{"compound": "LuNbO4", "space_group": "P-4m2", "method": "PW91", "remark": "doubtful: it includes the strain energy of another functional's geometry", "ΔE_f [eV per atom]": -2.98}
{"compound": "LiAsCr4O8", "space_group": "Imm2, orthorhombic", "method": "DFT (PBEsol)", "ΔE_f [eV per atom]": -1.84}
{"compound": "Ba2NdPaO6", "space_group": "Fm-3m", "experiment": "a = 8.84 Å (X-ray powder camera)", "method": "DFT (PBEsol)", "theoretical density [g cm⁻³]": 7.106, "mean nearest-neighbour (NN) spacing [Å]": 2.363, "lattice parameter along the a axis [Å]": 8.867, "⟨d⟩ from the Nd site to its 6 NNs [Å]": 2.279}
{"compound": "ZrHfCN", "space_group": "Cm, monoclinic", "system": "using the TiHfCN cell parameters", "method": "rev-vdW-DF2", "near-Fermi-level density of states (DOS, window half-width ≈ 0.2 eV) [states/eV per atom]": 0.220}
{"compound": "SnGe2Si3N8", "space_group": "C2, monoclinic", "system": "(001) plane strained biaxially by -1%", "method": "WC", "remark": "doubtful", "hole conductivity effective mass (directional harmonic mean) [m₀]": 1.276}
{"compound": "strontium disilicide (SrSi2)", "space_group": "I4/mmm, tetragonal", "experiment": "SrSi2 (SrSi2 type, P4332): band gap 0.04 eV (thermal gap from carrier density at 180-300 K, Hall carrier density)", "method": "DFT (PBE)", "calculated band gap E_g [eV]": 0.00}
{"compound": "W2MoSe9", "space_group": "Cmmm, orthorhombic", "method": "DFT (PBEsol)", "theoretical density [g cm⁻³]": 5.112, "mean nearest-neighbour (NN) spacing [Å]": 2.447, "lattice parameter along the a axis [Å]": 9.504, "b-axis lattice constant [Å]": 16.45, "cell parameter along the c axis [Å]": 4.880, "⟨d⟩ from the Se site to its 2 NNs [Å]": 2.453}
{"compound": "WTi3O8", "space_group": "Cm", "system": "-2.4% biaxial strain in the (001) plane", "method": "PBEsol+U", "remark": "doubtful: the cell's symmetry or starting geometry may have kept it from a lower structure", "near-Fermi-level density of states (DOS, window half-width ≈ 0.4 eV) [states/eV per atom]": 0.297}